First-principles data

GGA-PBEsol predicts that a sheet of CeLaTe₆ (biaxially strained in plane by -1%) has a mean distance to the closest neighbouring atom of 3.118 Å, an out-of-plane distance between the outermost atoms of 9.241 Å and a shortest La–neighbor distance in the first coordination shell of 3.206 Å.

r²SCAN gives TaMnGa₂ [Cmmm, orthorhombic] an electronic DOS in a window of about ±0.2 eV centered on the Fermi energy of 0.449 states/eV per atom, a DOS spin polarization near EF of 6.46 % and a max. atomic spin moment ms of 3.189 μB.

GGA-PBE gives Hg4SSeTe2 [Pm] (at 1.5 GPa) an atomic volume of 31.5 Å^3/atom.

LDA gives Hf2Ti2VN5 [Imm2] (remark: doubtful: it includes the strain energy of another functional's geometry) an E_form of -2.00 eV atom⁻¹.

r²SCAN gives C15 ScAl2 [Fd-3m] (+4.5% biaxial strain in the (001) plane) a lowest optical-branch frequency at the BZ center (negative for an imaginary mode) of 148.9 cm-1.

GGA-PBE gives zinc-blende ZnSe [F4̄3m, cubic] (+2% (111) biaxial strain, out-of-plane dimension fixed) (remark: without LO-TO splitting) a highest optical phonon frequency at Γ of 186 cm-1. In the lab, unstrained ZnSe (zinc blende, F-43m) shows a highest zone-centre phonon of 205 cm⁻¹ (powder, 300 K, Raman scattering).

GGA-PBEsol predicts that Ca₂TiZrO₆ [P4/mcc, tetragonal] has a lowest optical-branch frequency at the BZ center (negative for an imaginary mode) of -200.9 cm-1.

PET-MAD-S 1.6 (machine-learned potential) gives W₂MoN₃ [P6̄m2, hexagonal] an elastic stiffness c44 of 80.48 GPa.

rev-vdW-DF2 gives WCrTe₄ [P6̄m2, hexagonal] a calculated band gap Eg of 0.00 eV.

GGA-PBE gives LaSi₂NbO₈ [I4̄m2, tetragonal] an atomic volume of 12.1 Å^3/atom.

GGA-PBEsol gives hexagonal close-packed Re an atomic volume of 14.6 Å^3/atom. In the lab, Re (P63/mmc) shows a volume of 14.71 Å³/atom (diffraction).

GGA-PBE predicts that wurtzite CuH (biaxial ε∥ = -2%, (101̄0) plane) has a lowest optical-branch frequency at the BZ center (negative for an imaginary mode) of 95.39 cm-1.

LDA predicts that orthorhombic SiS2 [Ibam] (-2.25% uniaxial strain along [010]) has a directional harmonic mean hole mass ⟨1/mh*⟩⁻¹ of 1.432 m_0.

MACE-MPA-0 (machine-learned potential) predicts that CdZn₃O₂Te₂ [P4̄m2, tetragonal] has a lowest optical-branch frequency at the BZ center (negative for an imaginary mode) of 17.13 cm-1.

LDA gives a sheet of TaTe₂ an electron work function of 5.16 eV.

RPBE gives NbN [Fm3̄m, cubic] (remark: without LO-TO splitting) a highest optical phonon frequency at Γ of 361 cm-1.